| Crystal | Symmetry | System | observed | Method | Volume [Å³/atom] |
|---|---|---|---|---|---|
| CdGeP2 | Cm, #8 | - | CdGeP2 (I-42d): volume = 22.15 Å³/atom (diffraction) | PBEsol | 22.8 |
| WV2Ge2Si4 | C2/m, #12 | - | - | PET-MAD-S 1.6 (machine-learned potential) | 13.3 |
| NaLuNi2F8 | I422, #97 | - | - | PBE+U | 12.2 |
| W2CoNiSi2 | R-3m, #166 | - | - | r²SCAN+rVV10 | 14.4 |
| K2TaSBr5 | I4mm | - | - | r2SCAN | 31.4 |
| TaFe3 | Pm-3m, #221 | - | - | MS-B86bl | 12.2 |
| MnZn7 | R-3m, #166 | - | - | SevenNet-0 (machine-learned potential) | 14.4 |
| AgZn2GaS4 | Fmm2, #42 | - | - | r2SCAN | 20.5 |
| Ba4SnGeBi4 | Cm, #8 | +1.2% biaxial strain in the (010) plane | - | PET-OMat-S (machine-learned potential) | 40.1 |
| Li5HCl4 | I4/mmm | +1% uniaxial strain along [110] | - | AM05 | 16.0 |
| ZnIn2GeO6 | R3 | -1.6% uniaxial strain along [0001] | - | HSE06 | 11.1 |
| GdCu2O4 | I41/a, #88 | - | - | PBEsol | 11.0 |
| Sn2PbTe3 | C2/c | - | - | CHGNet 0.3.0 (machine-learned potential) | 33.7 |
| Zn4HgS2Te3 | Cm | - | - | PBEsol | 25.3 |
| Ba3GeBr2 | Immm, #71 | - | - | PET-OMat-S (machine-learned potential) | 40.7 |
| Na2SiMoN4 | I-4 | +1.5% biaxial strain in the (001) plane | - | HSE06 | 13.7 |